First-principles data

[r²SCAN] Ni3TeO6 (R3) (remark: doubtful: it includes the strain energy of another functional's geometry): enthalpy of formation = -1.16 eV per atom [lab value: formation enthalpy -1265 kJ/mol, or -1.311 eV/atom (powder, 298 K, transpiration vapour pressure)]
[PW91] Ag2MgC2O6 (R-3) (remark: doubtful: it includes the strain energy of another functional's geometry): enthalpy of formation = -1.33 eV per atom
[PBEsol] gamma-MoC (P-6m2): enthalpy of formation = -0.22 eV per atom [lab value: formation enthalpy -8.4 kJ/mol, or -0.0435 eV/atom (simple hexagonal, 298 K)]
[SevenNet-l3i5 (machine-learned potential)] BaAl2ZrO6 (I-42m): enthalpy of formation = -2.86 eV per atom
[LDA] ordered Mg0.5Cd0.25Zn0.25O (P4mm) (remark: doubtful: it includes the strain energy of another functional's geometry): enthalpy of formation = -1.65 eV per atom
[PBE] ZrSnTe4 (P3m1) (remark: doubtful: it includes the strain energy of another functional's geometry): enthalpy of formation = -0.47 eV per atom
[PBEsol] BiCu2Sn (Pmmn): enthalpy of formation = 0.16 eV per atom
[PET-OMat-S (machine-learned potential)] FeSb2 (Pnnm): enthalpy of formation = -0.03 eV per atom [lab value: formation enthalpy -15.1 kJ/mol (298 K)]
[PBE] LiAlHf2O6 (Pmm2): enthalpy of formation = -2.84 eV per atom
[PBE] Pb3ZrTi2O9 (Pm): enthalpy of formation = -2.38 eV per atom
[PBEsol] Lu2AsPO8 (I-4m2): enthalpy of formation = -2.84 eV per atom
[optB88-vdW] TaV2ReS8 (P2/m): enthalpy of formation = -0.99 eV per atom
[WC] ordered GeZr0.5Ti0.5O3 (I4mm): enthalpy of formation = -2.35 eV per atom
[PBE+D4] ordered CdS0.125Se0.125Te0.75 (Pmm2) (remark: doubtful: it includes the strain energy of another functional's geometry): enthalpy of formation = -0.41 eV per atom
[r²SCAN] Sr2HfNbO6 (Pmmm): enthalpy of formation = -3.41 eV per atom
[LAK] Pb2NbZrO6 (P4/mmm) (remark: doubtful: it includes the strain energy of another functional's geometry): enthalpy of formation = -2.52 eV per atom
[r²SCAN] Ag2PtH4 (I4/mmm) (remark: doubtful: it includes the strain energy of another functional's geometry): enthalpy of formation = 0.10 eV per atom
[PBE+D3(BJ)] HfZrSnS6 (P3m1): enthalpy of formation = -1.30 eV per atom
[PBE] rock-salt LaAs (Fm-3m): enthalpy of formation = -1.57 eV per atom [lab value: formation enthalpy -73 kcal/mol (NaCl structure)]
[PET-OMat-S (machine-learned potential)] Mn2SSe (P3m1) (remark: not the ground state): enthalpy of formation = -0.44 eV per atom
[LDA] antiperovskite Sr3PbO (Pm-3m): enthalpy of formation = -1.68 eV per atom
[PBEsol] Li2Cl3 (R-3c): enthalpy of formation = -1.30 eV per atom
[SevenNet-0 (machine-learned potential)] Fe3PtSeTe3 (P3m1): enthalpy of formation = -0.07 eV per atom
[revPBE] VCr5Co4 (P4/mmm) (remark: doubtful: it includes the strain energy of another functional's geometry): enthalpy of formation = 0.17 eV per atom
[PBEsol] SiC (P63/mmc) (remark: doubtful: it includes the strain energy of another functional's geometry): enthalpy of formation = 0.44 eV per atom [lab value: SiC (phase not stated): formation enthalpy -15 kcal/mol (298 K)]
[rev-vdW-DF2] TlBiMo2O6 (Pmm2): enthalpy of formation = -1.65 eV per atom
[PET-OMat-S (machine-learned potential)] IrCu (Pm-3m): enthalpy of formation = 0.31 eV per atom
[optB88-vdW] Sn3SSe5 (P3m1): enthalpy of formation = -0.33 eV per atom
[SevenNet-l3i5 (machine-learned potential)] RuIrCuPt (P4mm): enthalpy of formation = -0.04 eV per atom
[revPBE] BeCd3S2Se2 (P3m1): enthalpy of formation = -0.61 eV per atom
[MACE-MPA-0 (machine-learned potential)] Ga2AlBN4 (P3m1): enthalpy of formation = -0.65 eV per atom
[PBE+U] MnI3O9 (P21): enthalpy of formation = -1.03 eV per atom